Compound & Space group & Case & Functional & Remark & Result & observed \\
\hline
(1 0 0) Ba3ZrO5 surface & I4/mcm & - & band alignment in G0W0 (on r2SCAN's bands) & about 1.8 eV more on a face of like energy; the crystal distorts in a learned potential & G0W0 ionization potential of the most stable surface 3.19 eV; G0W0 electron affinity of the most stable surface -1.42 eV & - \\
(0 1 0) ZrSnO4 surface & Cmmm & - & r2SCAN+rVV10 & - & surface energy γ 1.52 J/m² & - \\
(2 0 -1) Ag2HgGeTe2S2 surface & C2 & - & r²SCAN & - & surface energy γ 0.29 J/m² & - \\
WRh7 & Cmmm & - & r²SCAN & - & weighted surface energy γ̄ (Wulff shape) 2.53 J/m²; degree of flatness of the equilibrium particle shape 1.01; elongation ratio of the Wulff shape 1.11; particle sphericity from the Wulff construction 0.95; formation energy at a particle size of 5 nm 0.112 eV per atom & - \\
(1 1 -1) LaAsO3 surface & P21/m & - & RPBE & - & E_ads(H) from RPBE 0.70 eV & - \\
TlIn3Se4 & I422 & - & r2SCAN, without spin-orbit coupling, over all directions & - & electron band mass 0.42 mₑ & - \\
BN & P63/mmc & - & HSE06+D3 & - & calculated bandgap 4.86 eV & band gap = 6.4 eV (hexagonal, approximate) \\
Ca7PbSn4Se16 & C2/m & - & HSEsol & - & average volume per atom 28.4 Å3/atom & - \\
ZnIn2SnP4 & I-4 & - & r2SCAN+rVV10 & - & average volume per atom 23.9 Å3/atom & - \\
Na2Au & I4/mcm & - & r²SCAN & - & average volume per atom 24.9 Å3/atom & volume = 25.31 Å³/atom (diffraction) \\
TlLaTe4 & P4/nbm & (001) surface & r2SCAN+rVV10 & - & ionization potential 3.93 eV & - \\
CsBiHgTe3 & Cmcm & - & HSE & - & calculated bandgap 1.07 eV & - \\
BaBi2O4 & C2/m & - & r²SCAN & - & elastic shear modulus 12 GPa; modulus of elasticity 30 GPa & - \\
(1 0 3) Y2BiO2 surface & I4/mmm & - & RPBE & on (103), next to O and Y & DFT-RPBE energy of side-by-side H2 dissociation products 0.57 eV & - \\
LuCoB4 & Pbam & - & r²SCAN & - & calculated bandgap 0.00 eV & - \\
Pa3Al & I4/mmm & - & r²SCAN & - & total magnetic moment per atom 0.00 μB/atom & - \\
(1 1 1) Zr2Zn3Ga surface & Fmmm & - & r²SCAN & on (111), C next to Zr, H to Zn and Zr & energy barrier for CH4 dissociation from the molecularly adsorbed state (r²SCAN) 0.83 eV; dissociative adsorption barrier of gas-phase CH4 (r2SCAN) 0.602 eV; r2SCAN TS energy for CH4 dissociation relative to the gas-phase molecule and clean surface 0.60 eV & - \\
LiMnFeO4 & Imma & - & r2SCAN+U & - & bulk modulus 133 GPa & - \\
DyPdPb & P-62m & - & r²SCAN & 4f moments left out & total magnetic moment per atom 0.00 μB/atom & - \\
AgCuZnSnTe4 & I-4 & temperature: 300 & r2SCAN+rVV10 & - & c-axis κ_lat at room temperature from first-principles Boltzmann transport (r²SCAN) 3.05 W/m-K & - \\
Ca2PI & R-3m & - & r²SCAN & - & average volume per atom 29.8 Å3/atom & volume = 29.75 Å³/atom (diffraction) \\
Er2Rh3Ga5 & Ibam & - & r²SCAN & - & heat of formation -0.87 eV per atom & - \\
(0001) Sb2TeSe2 surface & R3m & - & r2SCAN+rVV10 & - & surface energy γ 0.18 J/m² & - \\
Bi2O2(SO3) & P1 & - & HSE & - & calculated bandgap 3.27 eV & - \\